Simulation summary

crystal & space group & system & experiment & method & remark & result \\
\hline
hexagonal Ni8SiGe3 & P-6m2 & P = 4 GPa & - & DFT-LDA & - & density of states N(E) averaged over approximately E_F ± 0.4 eV 0.546 states/eV per atom \\
rock-salt ytterbium monoselenide & Fm-3m & (001)-plane biaxial strain: +2% & - & HSE & 4f levels left out & calculated smallest direct gap 3.643 eV \\
monoclinic ReWS4 & Pm & - & - & PBE+D3(BJ) & - & lattice parameter a 5.454 Å; b lattice parameter 3.129 Å; lattice constant c 6.296 Å; crystallographic density D_x 8.041 g cm⁻³; avg. NN distance r_NN 2.391 Å; lattice angle β of the conventional cell 106.7 deg \\
rhombohedral Ge3Si & R-3m & +3% [11-20]/[1-100] shear strain & - & LAK & - & calculated smallest direct gap 0.826 eV \\
beta-tin silicon & - & -2.4% strain applied along the [110] axis & unstrained Si (α): density 2.33 g/cm³ (298 K) & GGA-PBEsol & - & lattice parameter a 4.720 Å; lattice constant c 2.659 Å; crystallographic density D_x 3.151 g cm⁻³; avg. NN distance r_NN 2.452 Å; shortest Si nearest-neighbour distance 2.452 Å; distance from silicon to the furthest atom in its first coordination sphere 2.659 Å \\
orthorhombic YSc3InN5 & Imm2 & - & - & r²SCAN & - & m_e* 0.34 m₀ \\
K2VNbO6 & Fm-3m & - & - & MACE-MPA-0 (machine-learned potential) & without LO-TO splitting & highest Γ-point phonon frequency 824 cm⁻¹ \\
hexagonal Sc6BSnSi & P-6 & - & - & PET-OMat-S (machine-learned potential) & - & c44 58.92 GPa \\
rutile SnO2 & P42/mnm & +2% biaxial strain in the (001) plane & - & PET-MAD-S 1.6 (machine-learned potential) & - & wavenumber of the lowest-lying optical phonon at the Brillouin zone centre (negative if imaginary) 107.9 cm⁻¹ \\
monoclinic ZrTi3Si3Ge & Pm & (001)-plane biaxial strain: -1.5% & - & GGA-PBE & - & lattice parameter a 5.052 Å; b lattice parameter 3.660 Å; lattice constant c 6.810 Å; crystallographic density D_x 5.166 g cm⁻³; avg. NN distance r_NN 2.521 Å; shortest Ge nearest-neighbour distance 2.494 Å \\
rhombohedral NaYF4 (sodium yttrium fluoride) & R-3m & +1.5% strain applied along the [0001] axis & - & GGA-PBE & - & calculated band gap E_g 6.76 eV \\
TaNbO5 & I4mm & - & - & PET-MAD-S 1.6 (machine-learned potential) & - & wavenumber of the lowest-lying optical phonon at the Brillouin zone centre (negative if imaginary) -183.4 cm⁻¹ \\
tetragonal PbCaTi2O6 & I-42m & - & - & TPSS & doubtful & hole effective mass m_h* harmonically averaged over directions 1.093 m₀ \\
Ba4PbSn5O15 & P4/mmm & +2% biaxial strain in the (001) plane & - & GGA-PBE & - & lattice strain perpendicular to the (001) planes -1.158 % \\
cubic PbTiO3 & Pm-3m & at 7.5 GPa & - & HSE & - & calculated band gap E_g 2.64 eV \\
CrVO4-type PVO4 & - & - & ordered moment 0.8 μB (for V, 2 K, neutron powder diffraction) & r²SCAN & - & highest spin moment of any atom 1.870 μ_B \\